We ran MN12-L on RbBeSb in P-6m2 and found that its hole effective mass (harmonic mean over directions) is 0.319 m0.
We ran MACE-MPA-0 (machine-learned potential) on RuPb4P4 in P1 and found that its Voigt–Reuss–Hill shear modulus is 14.65 GPa, its E_Hill is 39.86 GPa, its Voigt-Reuss-Hill Poisson ratio ν_VRH is 0.360, its polycrystalline longitudinal sound velocity is 2.931 km/s, its shear sound speed (polycrystalline) is 1.369 km/s and its Debye temperature from elastic constants is 157.2 K.
When Cd3ZnSeTe3 in Pmm2 is calculated with hybrid DFT (HSE06), the theoretical energy band gap is 1.53 eV.
When Zn3CdIn2P2N8 in P1 is calculated with DFT-PBEsol, the ΔHf is -0.32 eV/atom.
When Ca4Sn2TeSe5 in C2/m is calculated with DFT (r2SCAN), the volume per atom is 27.9 Å3/atom.
We ran r2SCAN+D3(BJ) on magnesium orthostannate in Pbam and found that its static relative permittivity is 10.0. Measurements on Mg2SnO4 (alloy, Fd-3m) find a static permittivity of 7.6 (microwave cavity).
We ran r2SCAN+rVV10 on MnPt2Ni9 in P-3m1 and found that its DOS within ~0.4 eV of EF is 0.810 states/eV per atom, its spin polarization near the Fermi level is -59.56 % and its largest on-site spin moment is 3.805 μB.
When LiAuCl2 in I-42d is calculated with r2SCAN+D3(BJ), the volume per atom is 22.4 Å3/atom.
When LaAuZn2Ga in Imm2 is calculated with DFT-PBEsol (remark: without LO-TO splitting), the ω_max(Γ) is 224 cm^-1.
We ran DFT (r2SCAN) on ZnNiP in I4/mmm (on the lattice of MgNiP) and found that its DOS within ~0.2 eV of EF is 0.291 states/eV per atom, its ħω_p (directional average) is 4.202 eV, its in-plane Drude plasma frequency is 4.568 eV, its bare c-axis plasma frequency ωp,c is 3.354 eV, its bulk resistivity × MFP, directional mean is 17.17 10⁻¹⁶ Ω m² and its ρλ figure of merit for basal-plane transport is 14.77 10⁻¹⁶ Ω m².
We ran PET-OMAD-S (machine-learned potential) on Sc2HfInC in P4/mmm and found that its volume per atom is 18.0 Å3/atom.
When Pb2Zn3S2Se3 in R3m is calculated with DFT (r2SCAN), the ΔHf is -0.68 eV/atom.
When Mg2PbSe4 in I-42m is calculated with MS-PBEl, the hole effective mass (harmonic mean over directions) is 0.562 m0.
We ran HISS on NaLi3B2F10 in C2/m and found that its wavenumber of the lowest-lying optical phonon at the Brillouin zone centre (negative if imaginary) is -83.97 cm^-1.
We ran DFT (r2SCAN) on CaGeF6 in R-3m and found that its ΔHf is -3.24 eV/atom.
When In4SSe3Te2 in R3m is calculated with MS-PBEl (remark: doubtful: it includes the strain energy of another functional's geometry), the ΔHf is -0.35 eV/atom.
We ran DFT (LDA) on Sr2ScRuO6 in Fm-3m (with the lattice vectors of Ba2ScRuO6) and found that its DOS within ~0.2 eV of EF is 0.486 states/eV per atom, its spin polarization near the Fermi level is 14.14 % and its largest on-site spin moment is 1.076 μB. When unstrained Sr2ScRuO6 (P21/c) is measured, the ordered moment is 1.97 μB (for Ru, 3 K, neutron powder diffraction).
When zinc telluride ([001]–[110] shear strain: +3%) is calculated with DFT (LDA), the theoretical energy band gap is 0.91 eV. Experiment gives unstrained ZnTe (F-43m) a band gap of 2.26 eV (298 K).
When TaNi6Sn in P4/mmm (under biaxial strain of +1% in the (110) plane) is calculated with PET-OMat-S (machine-learned potential), the wavenumber of the lowest-lying optical phonon at the Brillouin zone centre (negative if imaginary) is 106.2 cm^-1.
When SnSi2 in I-4m2 (under biaxial strain of -1% in the (001) plane) is calculated with PBEsol on HSE06 bands + spin-orbit coupling (remark: doubtful), the electron mobility (directional average, 300 K) is 482.2 cm² V⁻¹ s⁻¹, the 300 K electron mobility averaged within the strain plane is 661.3 cm² V⁻¹ s⁻¹, the 300 K electron mobility, perpendicular to the plane of strain is 123.9 cm² V⁻¹ s⁻¹ and the mobility of holes along the normal to the strained plane at T = 300 K is 4794 cm² V⁻¹ s⁻¹.
We ran DFT (r2SCAN) on Au3Ag2 in C2/m (-2.4% biaxial strain in the (001) plane) and found that its volume per atom is 17.2 Å3/atom.
When MgHg3S3Te in Pmn21 (on the lattice of CdHg3S3Te) is calculated with PET-OMat-S+D3(BJ) (machine-learned potential), the wavenumber of the lowest-lying optical phonon at the Brillouin zone centre (negative if imaginary) is 15.43 cm^-1.
We ran DFT-PBEsol on MgZn4S4Se in R3m and found that its theoretical minimum vertical band gap is 1.604 eV.
When CuAgHgSnSe4 in I-4 is calculated with DFT-PBEsol, the volume per atom is 25.7 Å3/atom.